Calculated properties

PET-OMAD-S+D3(BJ) (machine-learned potential) run on CdSnS2 (R3m, No. 160), -0.75% [1-100] uniaxial strain finished: strain energy per atom = 0.177 meV atom⁻¹, tension-positive uniaxial stress = -0.254 GPa
GGA-PBE run on AgAlSSe (R3m), -1.5% biaxial strain in the (0001) plane finished: a = 4.025 angstrom, unit cell dimension c = 20.31 angstrom, crystal density = 4.299 g cm⁻³, average distance from each atom to its closest neighbor = 2.331 angstrom, minimum first-shell distance around S = 2.155 angstrom, maximum first-shell bond length around sulfur = 2.155 angstrom
GGA-PBEsol run on Cu, +2% [111] uniaxial strain finished: DOS(EF) = 0.302 states/eV per atom, average Fermi velocity = 10.85 10⁵ m/s, strain energy per atom = 3.471 meV atom⁻¹, tension-positive uniaxial stress = 4.597 GPa
MACE-MPA-0 (machine-learned potential) run on SiO2 (P6_222, No. 180), (10-10)-plane biaxial strain: -3% finished: mean atomic volume = 13.6 Å³ per atom [experimental value: unstrained SiO2 (P6222): volume 13.23 Å³/atom (diffraction)]
GGA-PBEsol run on BaSi2 (P6/mmm, No. 191) finished: ΔHf = -0.40 eV per atom [experimental value: BaSi2 (Pnma): formation enthalpy -36.6 kcal/mol (298 K)]
SevenNet-l3i5 (machine-learned potential) run on Li2BiNbO6 (P4/m) finished: mean atomic volume = 12.6 Å³ per atom
GGA-PBEsol run on rock-salt SnSe (Fm-3m), -0.75% uniaxial strain along [001] finished: strain energy per atom = 0.789 meV atom⁻¹, tension-positive uniaxial stress = -1.147 GPa
LDA run on FeCoB (Ima2, No. 46) finished: density of states within about 0.2 eV of the Fermi energy = 0.840 states/eV per atom, spin polarisation in the vicinity of the Fermi level = -31.36 %, maximum local spin moment = 1.899 μ_B
LDA run on CuAu-I ordered GaInAs2 (P-4m2) finished: mean atomic volume = 24.9 Å³ per atom
WC run on BaGeF6 (R-3m, No. 166), (0001)-plane biaxial strain: +2.4% (remark: without LO-TO splitting) finished: highest phonon wavenumber at q = 0 (without LO–TO splitting) = 566 cm⁻¹
r²SCAN run on GePdO2 (Imma, No. 74) finished: mean atomic volume = 13.3 Å³ per atom
rVV10 run on YBr (P-3m1, No. 164), in the unit cell of YI (remark: without LO-TO splitting) finished: highest phonon wavenumber at q = 0 (without LO–TO splitting) = 202 cm⁻¹
MACE-MPA-0 (machine-learned potential) run on KLaSn2O6 (Cmmm, No. 65), in the unit cell of KLaTi2O6 finished: Hill-averaged shear modulus GH = 107.5 GPa, Young's modulus (Voigt–Reuss–Hill average) = 284.6 GPa, Poisson's ratio (Voigt–Reuss–Hill average) = 0.324, longitudinal sound velocity vl (polycrystalline) = 7.710 km s⁻¹, S-wave velocity of the polycrystalline material = 3.932 km s⁻¹, Debye temperature derived from elastic moduli = 569.5 K
MACE-MPA-0 (machine-learned potential) run on Sr2PbNbO6 (Fm-3m, No. 225) finished: lowest Γ-point phonon frequency excluding acoustic modes (imaginary reported as negative) = -207.6 cm⁻¹
MACE-MPA-0 (machine-learned potential) run on CsKCdSe2 (P-4m2, No. 115) finished: ΔHf = -0.66 eV per atom
GGA-PBE run on HfVNb2N4 (P2/m, No. 10), in the unit cell of HfTaNb2N4 finished: density of states within about 0.2 eV of the Fermi energy = 0.557 states/eV per atom, spin polarisation in the vicinity of the Fermi level = 32.55 %, maximum local spin moment = 1.167 μ_B
rigid-ion Morse (force field) run on Ba2SnTiO6 (Fm-3m, No. 225) (remark: without LO-TO splitting) finished: highest phonon wavenumber at q = 0 (without LO–TO splitting) = 797 cm⁻¹
LAK run on TiN finished: density of states within about 0.2 eV of the Fermi energy = 0.419 states/eV per atom, average Fermi velocity = 7.191 10⁵ m/s, Hill-averaged shear modulus GH = 187.4 GPa, Young's modulus (Voigt–Reuss–Hill average) = 458.5 GPa, c11 = 580.9 GPa, c12 = 123.9 GPa [experimental value: shear modulus 173 GPa (Brillouin scattering), Young's modulus 450 GPa (298 K), C11 625 GPa (cubic), C12 165 GPa (cubic)]
GGA-PBE run on Sm3InN (Pm-3m) finished: a = 5.008 angstrom, crystal density = 7.667 g cm⁻³, average distance from each atom to its closest neighbor = 2.711 angstrom, minimum first-shell distance around In = 3.541 angstrom, maximum first-shell bond length around indium = 3.541 angstrom [experimental value: a = 4.908 Å (cubic)]
MACE-MPA-0 (machine-learned potential) run on LiPd4PBi2 (P4/mmm) (remark: without LO-TO splitting) finished: highest phonon wavenumber at q = 0 (without LO–TO splitting) = 283 cm⁻¹
GGA-PBEsol run on Co3Cu2 (P-3m1), +1.2% uniaxial strain along [0001] finished: mean strain normal to the load axis = -0.261 %
r²SCAN run on Sn2CSi5 (Cmm2, No. 35), P = 2 GPa finished: theoretical band gap = 0.00 eV
GFN1-xTB (tight binding) run on Ga3AlP4 (Amm2), +1% biaxial strain in the (001) plane finished: strain energy per atom = 1.392 meV atom⁻¹, mean in-plane stress σ∥ (positive = tensile) = 1.008 GPa
r²SCAN run on LiAsF6 (R-3), +1.6% biaxial strain in the (0001) plane (remark: doubtful: two programs disagree under PBEsol) finished: mean atomic volume = 11.5 Å³ per atom